First-principles data

formula & symmetry & system & functional & E_f [eV/atom] & lab value \\
\hline
AlPd2 & Pnma & - & revTPSS & -0.83 & - \\
C15 Fe2Zr & Fd-3m & - & optB88-vdW & -0.30 & formation enthalpy -75 kJ/mol \\
Sc2ZnS4 & Fd-3m & - & RPBE & -1.54 & - \\
rutile SnO2 & - & - & PBE0 & -1.70 & formation enthalpy -581 kJ/mol, or -2.01 eV/atom (tetragonal, 293 K) \\
D-type Er2S3 & - & - & revPBE+D3 & -2.20 & - \\
TlInP2Se6 & P-1 & - & r2SCAN+D4 & -0.39 & - \\
olivine MgLiPO4 & - & - & BLYP & -2.62 & - \\
rutile ZnF2 & P4_2/mnm & - & vdW-DF3-opt2 & -2.42 & formation enthalpy -764.4 kJ/mol (298 K, fluorine bomb calorimetry) \\
chalcopyrite GaCuS2 & I-42d & - & r²SCAN & -0.71 & - \\
tetragonal WSrO4 & - & structure from r2SCAN relaxation & RPA & -2.81 & formation enthalpy -1639 kJ/mol (298 K, Barin's thermochemical tables) \\
TiBa2Ge2O8 & Cmm2 & - & HSE & -2.57 & - \\
RbPSe6 & Pca21 & - & GGA-PBE & -0.35 & - \\